DFT results

Formula	Symmetry	System	Functional	Remark	Result	experimental value
HgZnSe2	Pmn21	-	r²SCAN0	-	calculated maximum gap around the Fermi energy 1.739 eV; calculated gap between the highest occupied and lowest unoccupied levels 1.739 eV	-
ordered ZnS0.5Te0.5	P3m1	zinc-site aluminum (Al_Zn) (site 1 of 8), 1 of 24 replaced	r2SCAN meta-GGA	-	calculated maximum gap around the Fermi energy 0.755 eV; calculated gap between the highest occupied and lowest unoccupied levels 0.000 eV	undoped ZnS0.5Te0.5 (alloy): band gap = 2.36 eV
WCl3Br	C2/m	chlorine-site iodine (I_Cl) (2-fold site), 16.7% I doping	evGW0@r²SCAN	doubtful	calculated maximum gap around the Fermi energy 1.309 eV	-
InAlO3	R3c	Sn substituting for Al, 1 in 8	MGGAC	-	calculated maximum gap around the Fermi energy 3.050 eV; calculated gap between the highest occupied and lowest unoccupied levels 0.000 eV	-
MgZnGe3O8	Cm	neutral magnesium self-interstitial (Mg_i), 26-atom simulation cell	HSE06 hybrid DFT	-	calculated maximum gap around the Fermi energy 3.405 eV; calculated gap between the highest occupied and lowest unoccupied levels 3.405 eV	-
kyanite (Al2SiO5)	-	aluminum-site antimony (Sb_Al) (site 4 of 4), 1 of 8 replaced	DD-r²SCANH	-	calculated maximum gap around the Fermi energy 5.936 eV; calculated gap between the highest occupied and lowest unoccupied levels 5.936 eV	undoped Al2SiO5 (kyanite, P-1): band gap = 9.4 eV (300 K, normal-incidence specular reflectance)
MgCu2P2O8	P1	-	AM05	doubtful: the run may have ended in a false, metastable or unconverged electronic or spin state	calculated maximum gap around the Fermi energy 3.496 eV; calculated gap between the highest occupied and lowest unoccupied levels 0.000 eV	-
MgCd5STe5	P3m1	neutral cadmium monovacancy (V_Cd) (site 2 of 5), 36-atom simulation cell	DFT (PBEsol)	-	calculated maximum gap around the Fermi energy 0.637 eV; calculated gap between the highest occupied and lowest unoccupied levels 0.000 eV	-
BGe5N8	P1	short dopant–dopant distance	HSE06 hybrid DFT	doubtful: the moment doesn't fit the electron count, so bands are partly filled on this k-mesh	calculated maximum gap around the Fermi energy 2.542 eV; calculated gap between the highest occupied and lowest unoccupied levels 0.000 eV; total spin moment ms of the cell 1 Bohr magnetons; largest single-site spin moment (m_max) 0.592 Bohr magnetons	-
GaS	R-3m	C substituting for S, 1 in 14	r²SCAN0	doubtful	calculated maximum gap around the Fermi energy 1.626 eV	GaS (3-layer polytype, R-3m): band gap = 2.55 eV (film, room-temperature photoluminescence)
HfSi2O6	C2/c	silicon-site tin (Sn_Si), 25% Sn doping	HSE06 hybrid DFT	-	calculated maximum gap around the Fermi energy 5.866 eV; calculated gap between the highest occupied and lowest unoccupied levels 5.866 eV	-
B-V2O5	C2/c	-	r²SCAN+SOC	-	calculated maximum gap around the Fermi energy 1.638 eV; calculated gap between the highest occupied and lowest unoccupied levels 1.638 eV	V2O5 (Pmmn): band gap = 2.3 eV